DFT results

Formula	Space group	Functional	Result	expt.
Pt3Mn13Ba8O40	P2/m	r2SCAN+U	ΔE_f -2.09 eV atom⁻¹	-
ErSbO4	P21/c	r²SCAN	atomic volume 12.2 A^3/atom	-
rhombohedral tungsten(IV) sulfide	-	rev-vdW-DF2	atomic volume 18.0 A^3/atom	volume 17.74 Å³/atom (diffraction)
Co4La2Ba2O11	P4/mmm	r²SCAN	ρ 6.70 g/cm³; decomposition energy ΔE_d (compound minus competing phases) 43 meV/atom; cohesion energy 5.55 eV atom⁻¹; electronic density of states at the Fermi level N(E_F) 0.30 per eV per atom	-